First-principles data

Mn3Fe2Si3 in P63/mcm, (0001) surface | DFT (r2SCAN) | surface formation energy 1.90 J m-2
Sc3P2 in Pnma | DFT (r2SCAN) | shear elastic modulus 64 GPa | E-modulus 158 GPa
Ba3CrN3 (0001) in P63/m, No. 176, spin polarization neglected | DFT (r2SCAN) | surface formation energy 0.59 J m-2
HfSe5 in Cmcm, No. 63 | vdW-DF3-opt2 | theoretical band-gap energy 0.00 eV
Sc2RuAu in Fm-3m | DFT (r2SCAN) | total magnetic moment per atom 0.00 μB/atom
6H-Ba3CaRu2O9 | DFT (r2SCAN) | total magnetic moment per atom 0.00 μB/atom
Cs2CuMnCl6 in C2/m, No. 12 | hybrid DFT (HSE06) | theoretical minimum vertical gap between the valence and conduction bands 1.92 eV
ThGeTe in I4/mmm | DFT (r2SCAN) | density ρ 8.72 g/cm^3 | decomposition energy (negative if stable) 10 meV atom⁻¹ | cohesive energy of the solid 5.16 eV per atom | D(EF) 0.20 per eV per atom; vs measured: ThGeTe (tetragonal): density = 8.97 g/cm³ (powder, X-ray density)
NaPtPb2 in Cmcm, No. 63 | DFT (r2SCAN) | total magnetic moment per atom 0.00 μB/atom
HfCuSiAs in P4/nmm, No. 129 | DFT (r2SCAN) | average volume per atom 15.9 A^3/atom
nordenskiöldine (CaSn(BO3)2) | DFT (r2SCAN) | shear elastic modulus 64 GPa | E-modulus 165 GPa
Hf3RuRh4 in Pbam, No. 55 | DFT (PBEsol) | shear elastic modulus 77 GPa | E-modulus 206 GPa
L10 MnIr in P4/mmm, No. 123 | DFT (r2SCAN) | formation energy -0.47 eV per atom
Hf3WN4 in Pm-3m | DFT (r2SCAN) | shear elastic modulus 138 GPa | E-modulus 358 GPa
HoVB4 in Pbam, No. 55 | DFT (r2SCAN) | K0 219 GPa
B2 FeCo in Pm-3m, No. 221 | OFR2 | formation energy -0.11 eV per atom
Cr3Te2S2 in C2/m, No. 12 | DFT (r2SCAN) | maximum on-site magnetic moment 3.27 μ_B | saturation magnetisation μ_0M_s 0.77 T | Fermi-level spin polarization magnitude 100 % | min(E_non-FM) − EFM 14 meV per magnetic atom
Mg3Rh3Ge in R-3m, No. 166 | DFT (r2SCAN) | total magnetic moment per atom 0.00 μB/atom
Ag2HgGeTeSe3 in P1 | DFT (r2SCAN) | density ρ 6.43 g/cm^3 | decomposition energy (negative if stable) 19 meV atom⁻¹ | cohesive energy of the solid 2.71 eV per atom
Cu2MnSiSe4 in Pmn21, No. 31 | DFT (r2SCAN) | shear elastic modulus 25 GPa | E-modulus 66 GPa
HgCd4S5 in R3m | HSE06+D3 | average volume per atom 24.6 A^3/atom
FeGa2Al6 in P-62m, No. 189 | DFT (r2SCAN) | density ρ 4.27 g/cm^3 | decomposition energy (negative if stable) 57 meV atom⁻¹ | cohesive energy of the solid 3.59 eV per atom | D(EF) 0.23 per eV per atom
Ni3B (0 3 1) in Pnma, No. 62, spin polarization neglected | DFT (r2SCAN) | surface formation energy 2.50 J m-2
Li4Fe3AlO8 in R-3m | hybrid DFT (HSE06) | density ρ 4.12 g/cm^3 | decomposition energy (negative if stable) 40 meV atom⁻¹
BaLaSn in I4/mmm, No. 139 | DFT (r2SCAN) | K0 30 GPa
AcTaO4 in Cmc21, No. 36 | DFT (r2SCAN) | K0 147 GPa
chalcopyrite CuAlTe2 (1 1 0) | r2SCAN+rVV10 | IP 5.19 eV
Y3Au in Pnma, (100) surface | DFT (r2SCAN) | surface formation energy 1.10 J m-2
Zr2AlSi in Amm2, No. 38 | DFT (r2SCAN) | average volume per atom 18.8 A^3/atom
MnNi4 (5 1 1) in Cmmm, No. 65 | DFT (r2SCAN) | workfunction 4.70 eV
Tl3OCl in P63/mmc, No. 194 | hybrid DFT (HSE06) | theoretical band-gap energy 1.99 eV
CoC2PO4NH6 in P-1, No. 2 | r2SCAN+rVV10 | average volume per atom 8.7 A^3/atom; vs measured: volume = 9.06 Å³/atom (293 K, diffraction)